{"formula": "W₃Mo(0001)", "sg": "R3̄m", "case": "3.7 Å film", "xc": "DFT-PBE", "work function [eV]": 4.0}
{"formula": "orthorhombic Ag₃Sn(100)", "case": "7.1 Å film", "xc": "PBE+D3", "work function [eV]": 4.4}
{"formula": "TiRuGe", "case": "(001) film, about 12 Å thick (on the ordered crystal's own axes)", "xc": "DFT-PBE", "work function [eV]": 3.8}
{"formula": "indium(III) antimonide (InSb)", "sg": "Pmmn", "case": "(010) surface, 8.8 Å film", "xc": "DFT (LDA)", "work function [eV]": 4.6, "observed": "InSb (zincblende, F-43m): work function = 4.8 eV (300 K)"}
{"formula": "Mo", "sg": "Im-3m", "case": "(110) surface, 11.0 Å film", "xc": "DFT (LDA)", "work function [eV]": 4.8, "observed": "work function = 4.95 eV ((110) face)"}
{"formula": "vanadium(III) oxide chloride (VOCl)", "sg": "Pmmn", "case": "ultrathin sheet, 2 layers", "xc": "PBE+D3(BJ)", "work function [eV]": 5.2}
{"formula": "CoCuAl₂(100)", "sg": "Pmn2₁", "case": "6.2 Å film", "xc": "DFT-PBEsol", "work function [eV]": 4.7}
{"formula": "B27-titanium monoboride(001)", "case": "9.1 Å film", "xc": "DFT-PBE", "work function [eV]": 3.7}
{"formula": "indium metal (In)", "sg": "R3̄m", "case": "(101̄1) surface, 14.4 Å film", "xc": "RPBE", "work function [eV]": 3.7, "observed": "In (I4/mmm): work function = 4.12 eV"}
{"formula": "AuAgSn₂(101̄0)", "sg": "P3̄m1", "case": "14.9 Å film", "xc": "DFT (LDA)", "work function [eV]": 4.5}
{"formula": "TlAs", "case": "(110) film, about 9 Å thick, with Bi for the outermost As", "xc": "DFT-PBE", "work function [eV]": 4.0}
{"formula": "titanium disilicide (TiSi₂)", "case": "(001)-oriented film, about 8 Å thick, with Hf for the outermost Ti", "xc": "DFT-PBEsol", "work function [eV]": 3.7}
{"formula": "rocksalt scandium mononitride(001)", "sg": "Fm3̄m", "case": "13.5 Å film", "xc": "WC", "work function [eV]": 3.6}
{"formula": "Cu4OSe", "sg": "P-43m", "case": "(110) surface, 9.9 Å film", "xc": "PBEsol+D3", "work function [eV]": 4.9}
{"formula": "bcc elemental iron(110)", "sg": "Im3̄m", "case": "17.7 Å film", "xc": "DFT (LDA)", "work function [eV]": 4.9, "observed": "work function = 5.05 eV (bcc, single crystal, (110) face)"}
{"formula": "tetragonal LaC2", "sg": "I4/mmm", "case": "(001) surface, 16.3 Å film", "xc": "DFT-PBEsol", "work function [eV]": 4.2}
{"formula": "hcp Ni", "sg": "P63/mmc", "case": "(0001) surface, 8.0 Å film", "xc": "DFT-r2SCAN", "remark": "doubtful: the cells may be in different spin or electronic states, so their differences needn't come from the stated change", "work function [eV]": 5.3, "observed": "Ni (Fm-3m): work function = 5.35 eV"}
{"formula": "Al₂Cu(001)", "sg": "Immm", "case": "16.6 Å film", "xc": "DFT-PBE", "work function [eV]": 4.2}
{"formula": "Co", "case": "(0001) film, about 12 Å thick, with Ir for the outermost Co", "xc": "DFT-PBEsol", "work function [eV]": 5.5}
{"formula": "MoRu(112̄0)", "sg": "P6̄m2", "case": "4.1 Å film", "xc": "revPBE", "work function [eV]": 4.0}
{"formula": "Hf₂RuNi(110)", "sg": "P4/mmm", "case": "6.7 Å film", "xc": "DFT-PBEsol", "work function [eV]": 4.2}
{"formula": "Zr₂TiN₃(101̄0)", "sg": "P3̄m1", "case": "8.2 Å film", "xc": "DFT-PBEsol", "work function [eV]": 3.7}
{"formula": "TiRuO₄(100)", "sg": "Cmmm", "case": "9.7 Å film", "xc": "DFT-PBEsol", "work function [eV]": 5.8}
{"formula": "indium monobismuthide (InBi)", "case": "(100)-oriented film, about 12 Å thick", "xc": "DFT-PBEsol", "work function [eV]": 4.1}
{"formula": "TiMo3CN", "sg": "Imm2", "case": "(010) surface, 4.2 Å film", "xc": "DFT-PBEsol", "work function [eV]": 4.2}
{"formula": "Mn2IrCoGe2", "sg": "P-6m2", "case": "(11-20) surface, 6.2 Å film", "xc": "DFT-PBEsol", "work function [eV]": 4.8}
{"formula": "chromium monoboride (CrB)", "case": "(001)-oriented film, about 7 Å thick, with Fe for the outermost Cr", "xc": "DFT (LDA)", "work function [eV]": 5.2}
{"formula": "α-strontium disilicide(001)", "case": "6.5 Å film", "xc": "LAK", "work function [eV]": 3.5}
{"formula": "SiC", "sg": "P63/mmc", "case": "(10-10) surface, 12.4 Å film", "xc": "DFT-PBE", "work function [eV]": 5.9, "observed": "SiC (hexagonal, P63mc): work function = 4.4 eV (300 K)"}
{"formula": "cubic dititanium carbide(001)", "case": "4.3 Å film", "xc": "DFT-PBEsol", "work function [eV]": 3.8}
{"formula": "orthorhombic tungsten telluride", "case": "ultrathin sheet, 3 layers", "xc": "r²SCAN+rVV10", "remark": "doubtful", "work function [eV]": 4.5, "observed": "WTe2 (Pmn21): work function = 4.9 eV ((001) face, laser ARPES)"}
{"formula": "HfTaTe₄", "sg": "P2/m", "case": "ultrathin sheet, 1 layer", "xc": "DFT (LDA)", "work function [eV]": 4.6}